At the GGA-PBEsol level, Cr2Ir in Cmcm, no. 63 shows a volume per atom of 12.3 A^3/atom.
At the HSE06 level, Pb5ZnSe2Te4 in P3m1 shows an enthalpy of formation of -0.37 eV atom⁻¹.
According to PET-OMAD-S (machine-learned potential), Ca2MgH6 in P-3m1, no. 164 (remark: without LO-TO splitting) has a highest-frequency Γ mode without LO–TO splitting of 1367 cm^-1.
According to r²SCAN+rVV10, BaCoAsO6 in P312, no. 149 has an electron effective mass of 2.17 m₀.
According to GGA-PBEsol, BaLuO6Br in P312, no. 149 (at 3 GPa) has a computed minimum vertical band gap of 1.125 eV.
According to rSCAN, Hf2CuGe in P4/mmm has an average DOS within approximately ±0.2 eV of the Fermi level of 0.695 states/eV per atom and an average vF of 3.478 10⁵ m/s.
At the PET-OMat-S (machine-learned potential) level, Sc2TiNbGe2 in P-4m2, no. 115 shows a bulk modulus B0 of 99 GPa.
According to r²SCAN, HfPdNi2Ge2 in P4mm (remark: doubtful) has an unscreened plasma frequency along c of 2.788 eV.
According to MS-PBEl, Si3CO8 in C2 (remark: doubtful: it includes the strain energy of another functional's geometry) has an enthalpy of formation of -2.20 eV atom⁻¹.
According to PET-OMAD-S (machine-learned potential), scandium orthotantalate in I-4m2, no. 119 (uniaxially strained by -2.25% along [001], zero transverse strain) has a total energy per atom referenced to zero strain of 3.931 meV atom⁻¹ and a σ (uniaxial, tension positive) of -4.301 GPa.
At the TM level, PdCu in R-3m, no. 166 shows a volume per atom of 13.0 A^3/atom. Experiment gives PdCu (Pm-3m) a volume of 13.34 Å³/atom (diffraction).
At the mBEEF level, Mn3RuSn8 in P422, no. 89 (remark: doubtful: it includes the strain energy of another functional's geometry) shows an enthalpy of formation of -0.07 eV atom⁻¹.
At the r²SCAN+SOC level, HfZrV10 in C2/m, no. 12 shows an enthalpy of formation of 0.14 eV atom⁻¹.
At the GGA-PBEsol level, TaAsS in P21/c, no. 14 shows an enthalpy of formation of -0.55 eV atom⁻¹.
At the r²SCAN level, CsRbTe2 in Pmc21, no. 26 (under biaxial strain of +2% in the (001) plane) shows a total energy per atom referenced to zero strain of 2.113 meV atom⁻¹ and an average in-plane stress (σxx + σyy)/2 (tensile > 0) of 0.369 GPa.
At the r²SCAN level, TaNi2Si2 in I4/mmm, no. 139 shows an a of 3.574 Å, a length of lattice vector c of 9.905 Å, a ρ of 9.308 g cm⁻³ and a mean distance to the closest neighbouring atom of 2.338 Å.
At the SCAN level, SrMg2InGe in I4mm shows an enthalpy of formation of -0.49 eV atom⁻¹.
According to HSE06, NbCu in P63/mmc, no. 194 has an enthalpy of formation of 0.67 eV atom⁻¹.
According to r²SCAN, Hg5SSeTe3 in R3m, no. 160 (-1% axial strain in the [0001] direction) has an avg. transverse strain εT of 0.314 %.
At the r²SCAN level, Ga7P2As4Sb in R3m, no. 160 (constrained to the In7P2As4Sb lattice) shows a computed band gap Eg of 0.00 eV.
At the HSE06 level, MgTiPd2 in Fm-3m, no. 225 (constrained to the MgHfPd2 lattice) shows a lowest zone-center optical phonon frequency (negative if imaginary) of 68.68 cm^-1.
According to GGA-PBEsol, TiNb2CN2 in Amm2 has a longitudinal sound velocity vl (polycrystalline) of 8.481 km s⁻¹, an isotropic aggregate VS of 4.838 km s⁻¹ and a Debye temperature (elastic) of 730.6 K.
At the SG4 level, PdInSb in Fmmm, no. 69 (constrained to the AgInSb lattice) shows an average DOS within approximately ±0.2 eV of the Fermi level of 0.432 states/eV per atom.
According to GGA-PBEsol, Ag3CuCl4 in I-42m, no. 121 (remark: without LO-TO splitting) has a highest-frequency Γ mode without LO–TO splitting of 242 cm^-1.